First-principles data

Within LAK, a neutral native Pb interstitial (Pb_i) in PbGe3 (P-4m2) (32-atom cell) (remark: doubtful: the cells may differ in a second way, such as a distortion that only some of them made, so their differences needn't come from the stated change) is found to have an electronic DOS in a window of about ±0.4 eV centered on the Fermi energy of 0.336 states/eV per atom.
Within DFT-PBEsol, a neutral Nb antisite on the Ta site (Nb_Ta) (next to 12 Co and 4 Ta) in ordered Ta0.75Nb0.25Co2 (P-4m2) (24-atom cell) is found to have an electronic DOS in a window of about ±0.4 eV centered on the Fermi energy of 1.447 states/eV per atom, a spin polarization near the Fermi level of -5.15 %, a net spin magnetization integrated over the cell of 2.618 μ_B and a largest local magnetic moment (spin contribution) of 0.193 μ_B.
Within DFT-r2SCAN, Hf substituting for Nb (Hf_Nb) in Heusler NbNi2Ga (Fm-3m) (1 in 8) is found to have a unit-cell parameter a of 5.942 angstrom, an average of the 8 shortest interatomic distances from the doping site of 2.621 angstrom and a volume change per atom of 0.549 %.
La substituting for Sr in SrZn2Al6 (P4/mmm) (1 in 4) was studied in DFT-HSE06 (remark: doubtful), where its electronic DOS in a window of about ±0.4 eV centered on the Fermi energy equals 0.353 states/eV per atom.
CoTeBr (Pmmn) was studied in vdW-DF (remark: doubtful), where its electronic DOS in a window of about ±0.2 eV centered on the Fermi energy equals 0.471 states/eV per atom.
Ag4Al5(100) surface (I4/mmm) (17.1 Å film) was studied in PET-OMat-S (machine-learned potential), where its surface energy γ equals 0.77 J m-2.
Within DFT-HSE06, CaMnF6(010) surface (C2/m) (11.4 Å film) is found to have a surface energy γ of 0.56 J m-2.
Within DFT-HSE06, a neutral Cu antisite on the Pd site (Cu_Pd) (site 1 of 3) in Pd3CuO6 (R3) (40-atom cell) is found to have an electronic DOS in a window of about ±0.4 eV centered on the Fermi energy of 0.339 states/eV per atom.
I substituting for Se (I_Se) in TaMo3S6Se2 (P-6m2) (1 in 8) was studied in HSE06+D3(BJ), where its electronic DOS in a window of about ±0.4 eV centered on the Fermi energy equals 0.125 states/eV per atom.
Within PBEsol+SOC, HfFe5 (F-43m) is found to have an electronic DOS in a window of about ±0.4 eV centered on the Fermi energy of 0.861 states/eV per atom, a largest local magnetic moment (spin contribution) of 2.850 μ_B and a largest single-atom μ_orb (magnitude) of 0.063 μ_B.
CaTcF6 (Fm-3m) was studied in DFT-r2SCAN (remark: doubtful: the average over energy may be far from the value at the Fermi level itself, and can even change the other way), where its electronic DOS in a window of about ±0.4 eV centered on the Fermi energy equals 1.033 states/eV per atom.
CaIrO3 (Cmcm) was studied in MACE-MPA-0 (machine-learned potential), where its volume per atom equals 11.6 A^3/atom. In experiments on it, the volume is 11.30 Å³/atom (100 K, diffraction).
Within MACE-MPA-0 (machine-learned potential), a neutral Mg vacancy defect (Vac_Mg) in Mg2FeH6 (Fm-3m) (36-atom cell, from the pure elements) is found to have a defect formation enthalpy ΔHf of 3.09 eV.
Within DFT-r2SCAN, Fe2IrRh6(100) surface (C2/m) (12.4 Å film) is found to have an electronic DOS in a window of about ±0.2 eV centered on the Fermi energy of 1.150 states/eV per atom, a spin polarization near the Fermi level of 13.17 % and a largest local magnetic moment (spin contribution) of 3.314 μ_B.
WIr2In (P4/mmm) was studied in r2SCAN+SOC, where its electronic DOS in a window of about ±0.4 eV centered on the Fermi energy equals 0.477 states/eV per atom.
A neutral Ir vacancy (site 4 of 4) in ZrTa2Ir9 (P4/mmm) (24-atom cell, from the pure elements) was studied in DFT-PBEsol, where its defect formation enthalpy ΔHf equals 3.18 eV.